Within PBE+D3(BJ), bismuth oxybromide (space group P4/nmm) (in the BiOCl lattice) (remark: doubtful) is found to have a hole effective mass (harmonic mean over directions) of 0.970 m0. Within revTPSS, VBe$_{12}$ (space group I4/mmm) (ε$_{biax}$ = +1% in the (001) plane) is found to have a DOS near E$_F$ (about ±0.4 eV) of 0.219 states/eV per atom, a degree of spin polarisation around E$_F$ of 0.42 % and a largest single-site spin moment (m$_{max}$) of 0.479 μB. Nb$_2$VCN$_2$ (space group P-6m2) was studied in MACE-MPA-0 (machine-learned potential), where its lowest ω$_{opt}$(Γ) (< 0 if imaginary) equals 101.8 cm^-1. SnSSe (space group Cm) was studied in r²SCAN+D3(BJ), where its calculated minimum direct band gap equals 1.101 eV. Within PBE+D3(BJ), H$_4$GaNF$_4$ (space group I4/mcm) is found to have an average volume per atom of 9.1 A^3/atom. Within PET-MAD-S 1.6 (machine-learned potential), ZnMg$_3$O$_4$ (space group Pm-3m) ([111] axis strained uniaxially by +2.4%) is found to have an average volume per atom of 9.5 A^3/atom. Within PBE, Zr$_2$Hf$_3$C$_2$N$_3$ (space group R3m) (ε$_{biax}$ = -1.6% in the (0001) plane) is found to have an average volume per atom of 12.0 A^3/atom. Within PBEsol, lanthanum tantalate (space group I-4m2) (+1% [110] uniaxial strain, lateral dimensions fixed) is found to have an E(ε) − E(0) of 0.939 meV atom⁻¹ and a stress along the uniaxial loading direction (positive for tension) of 2.202 GPa. Within rev-vdW-DF2, Rb2PdF6 (space group Fm-3m) (-1% biaxial strain in the (001) plane) is found to have a calculated band gap of 2.15 eV. TiTaAl4 (space group Amm2) was studied in PW91, where its DOS near E$_F$ (about ±0.2 eV) equals 0.576 states/eV per atom. Zr$_2$TiHfO$_8$ (space group P-42m) (+3% [001] uniaxial strain, lateral dimensions fixed) was studied in PBE (remark: doubtful), where its hole effective mass (harmonic mean over directions) equals 2.886 m0. Nb$_2$ScYO$_8$ (space group P2) (ε$_{biax}$ = +1.5% in the (001) plane) was studied in rev-vdW-DF2, where its hole effective mass (harmonic mean over directions) equals 1.926 m0. Ga$_2$PAs (space group Cm) was studied in PBE+D3(BJ), where its calculated minimum direct band gap equals 0.986 eV. In the lab, GaP0.5As0.5 (alloy, F-43m) shows a smallest direct gap of 2.04 eV (polycrystal, 1e+17 carriers per cm³, 300 K, electroreflectance). Within MACE-MPA-0 (machine-learned potential), TiZrBa$_2$O$_6$ (space group P4mm) is found to have a total-energy difference E − E_P4/mmm of 4.04 meV atom⁻¹. Within PET-OMat-S (machine-learned potential), Mo$_2$NbN$_3$ (space group P-6m2) is found to have an average volume per atom of 10.4 A^3/atom. Within PBEsol, a freestanding sheet of SnVSe$_4$ is found to have a DOS near E$_F$ (about ±0.2 eV) of 0.451 states/eV per atom. PbGeTi$_2$O$_6$ (space group P4/mmm) (at p = 5 GPa) was studied in LDA, where its calculated minimum direct band gap equals 1.786 eV. MgCdGa2Al2O8 (space group Imm2) (+2% uniaxial strain along [100], other dimensions held) was studied in r2SCAN, where its average distance from each atom to its closest neighbor equals 1.962 Å, its minimum first-shell distance around O equals 1.907 Å and its maximum first-shell bond length around oxygen equals 2.111 Å. BST50 (space group Imm2) was studied in r²SCANh, where its calculated minimum direct band gap equals 3.245 eV. In experiments on BaSrTi2O6 (alloy, Pm-3m), the smallest direct gap is 3.96 eV (film, optical transmittance). cubic perovskite rubidium tantalate was studied in r²SCAN+D3(BJ)-ATM, where its average volume per atom equals 13.1 A^3/atom. When RbTaO3 (C2/m) is measured, the volume is 16.53 Å³/atom (diffraction). Within PBEsol, Heusler SnFe$_2$Ti ((001) plane strained biaxially by -1.5%, remaining dimensions unchanged) (remark: without LO-TO splitting) is found to have a highest optical phonon frequency at Γ of 290 cm^-1. ruthenium dioxide (space group I4$_1$/amd) was studied in MACE-MPA-0 (machine-learned potential), where its average volume per atom equals 12.5 A^3/atom. Experimentally, RuO2 (P42/mnm) has a volume of 10.46 Å³/atom (diffraction). InNiAu (space group P6$_3$/mmc) was studied in PBEsol, where its lattice parameter a equals 4.451 Å, its unit cell dimension c equals 5.498 Å, its volumetric mass density equals 13.04 g cm⁻³ and its average distance from each atom to its closest neighbor equals 2.629 Å. Sn$_9$Pb (space group C2) (at p = 2 GPa) was studied in PBEsol, where its density of states at the Fermi level equals 0.436 states/eV per atom.